{"compound": "SnNb7", "space_group": "I4/mmm, #139", "method": "DFT-PBEsol", "DOS within ~0.2 eV of EF [states/eV per atom]": 1.171}
{"compound": "W6CoMn2Ni3", "space_group": "P4mm", "method": "PET-OMat-S (machine-learned potential)", "lowest zone-centre optic mode frequency (negative when imaginary) [cm^-1]": 38.70}
{"compound": "Na2Li2RhO4", "space_group": "C2/m", "method": "SevenNet-l3i5 (machine-learned potential)", "remark": "without LO-TO splitting", "top zone-centre optical mode [cm^-1]": 594}
{"compound": "demicheleite-(Cl) (BiSCl)", "space_group": "Pnma", "method": "rev-vdW-DF2", "V/N [Å3/atom]": 25.9, "experiment": "volume = 25.79 Å³/atom (diffraction)"}
{"compound": "Al3Cu2CoTaScLi", "space_group": "Pm, #6", "system": "-0.8% biaxial strain in the (001) plane", "method": "PET-MAD-S 1.6 (machine-learned potential)", "V/N [Å3/atom]": 14.9}
{"compound": "Rb2CsNbO4", "space_group": "I-42m", "method": "DFT-PBEsol", "calculated lowest direct band-gap energy E_dir [eV]": 3.478}
{"compound": "Au2Rb2SeS5", "space_group": "C2, #5", "method": "DFT-r2SCAN", "direction-averaged hole mass mh (harmonic mean) [mₑ]": 1.455}
{"compound": "AlSc3In2N6", "space_group": "Pm, #6", "method": "DFT (LDA)", "electron effective mass m* [mₑ]": 0.50}
{"compound": "Cr4CP3", "space_group": "C2, #5", "method": "MS-B86bl", "DOS within ~0.4 eV of EF [states/eV per atom]": 0.629}
{"compound": "K2SBr3F3", "space_group": "Fmm2", "method": "DFT-PBEsol", "threshold energy for strong absorption (10 per micrometer) [eV]": 1.903, "reflectivity at 589 nm [%]": 35.10, "real refractive index (589 nm)": 2.818, "Im(ñ) at 589 nm": 1.671, "real refractive index (193 nm)": 1.651, "Im(ñ) at 193 nm": 0.428}
{"compound": "Ni9Co2Pt", "space_group": "P4/mmm, #123", "system": "at 4 GPa", "method": "DFT-PBEsol", "polycrystalline shear wave velocity [km s⁻¹]": 3.222, "Debye temperature ΘD from the average sound velocity [K]": 487.3}
{"compound": "Zn2BaRb2S4", "space_group": "C2/m, #12", "method": "DFT-HSE06", "calculated VBM–CBM gap [eV]": 3.14}